DFT results

DFT (PBE) run on FeHfO3 in R-3 finished: ΔE_f = -2.3 eV per atom
r2SCAN meta-GGA run on LaCu3Pt2 in P6/mmm, -0.8% uniaxial strain along [1-100] finished: strain averaged over the two transverse directions = 0.265 %
rigid-ion Morse (force field) run on LiNbO3-type nickel titanate, +1% (0001) biaxial strain finished: average volume per atom = 10 A^3/atom [observed: unstrained NiTiO3 (R-3): volume 10.11 Å³/atom (diffraction)]
DFT (PBE) run on Sb2FeGaO6 in R3, No. 146, (0001) in-plane biaxial strain of -4.5%, no out-of-plane cell relaxation finished: magnetization M = 0.5 μB/atom